compound, space group, system, expt., theory, remark, average volume per atom [Å³ per atom]
InTeS, P21/c, -, -, PET-OMAD-S (machine-learned potential), doubtful: it relaxed to a cell whose proportions differ from the given one's by over 8%, 26.6
PdSe2, "Pnnm, #58", -, PdSe2 (Pbca): volume 21.20 Å³/atom (diffraction), PET-OMat-S (machine-learned potential), -, 21.1
CrGeAl2, I4/mmm, at 10 GPa, -, DFT (r2SCAN), -, 13.7
LaLuO3, "P3m1, #156", uniaxially strained by +0.75% along [11-20], -, PET-OMAD-S (machine-learned potential), doubtful: it relaxed to a cell whose proportions differ from the given one's by over 8%, 14.4
Mg3Pd4Ga2, "P-3m1, #164", -, -, r2SCAN-L, -, 15.6
CsPH, C2/m, -, -, DFT (r2SCAN), -, 27.6
VWCN, "P3m1, #156", uniaxially strained by -1.6% along [1-100], -, DFT (PBEsol), -, 9.4
Hf3IrAg2Al3, "P-62m, #189", under 12 GPa pressure, -, PET-OMat-S (machine-learned potential), -, 16.7
VNb2WSi4, "Pmmm, #47", under 12 GPa pressure, -, DFT (PBEsol), -, 13.6
Pb2Hg2SeTe3, "Pmm2, #25", -, -, DFT (r2SCAN), -, 30.4
ZrMn2Zn3, "P4/mmm, #123", under biaxial strain of -2% in the (001) plane, -, DFT (r2SCAN), -, 15.4
Ni2Si, Pnma, -1.5% biaxial strain in the (100) plane, unstrained Ni2Si (Pnma): volume 10.92 Å³/atom (diffraction), r2SCAN+rVV10, -, 10.5
ikunolite (Bi4S3), -, -, volume 27.83 Å³/atom (diffraction), DFT-LDA, -, 27.0
S, "I4/mmm, #139", -, S (Fddd): volume 25.32 Å³/atom (diffraction), optB88-vdW, -, 22.9
tetragonal Mo2B, I4/mcm, -, volume 12.15 Å³/atom (diffraction), DFT (PBEsol), -, 11.9
Cu8InSn2, "C2/m, #12", -, -, DFT (r2SCAN), -, 14.5
Ag12In3Bi, "Im-3m, #229", uniaxially strained by -3.6% along [001], -, DFT (PBEsol), -, 18.2
Ag2In3Bi, "Fmm2, #42", -, -, DFT (PBEsol), -, 22.9
B6NP5, "Pmm2, #25", under biaxial strain of +1.5% in the (001) plane, -, PET-MAD-S 1.6 (machine-learned potential), -, 10.9
Cu5PdNi2, "I4/mmm, #139", -, -, rev-vdW-DF2, -, 11.9
Rh5Co7, "P3m1, #156", -, -, DFT (PBEsol), -, 12.0
C3H9In, "P4_2/n, #86", under 3 GPa pressure, "C3H9In (P42/n) at ambient pressure: volume 10.27 Å³/atom (100 K, diffraction)", PET-OMat-S+D3(BJ) (machine-learned potential), -, 8.2
Cs2NaCoC6N6, "Fm-3m, #225", under biaxial strain of +1.2% in the (001) plane, -, hybrid DFT (HSE06), -, 21.0
Ba2Pd2Ag, "C2/c, #15", -, -, DFT (PBEsol), -, 25.5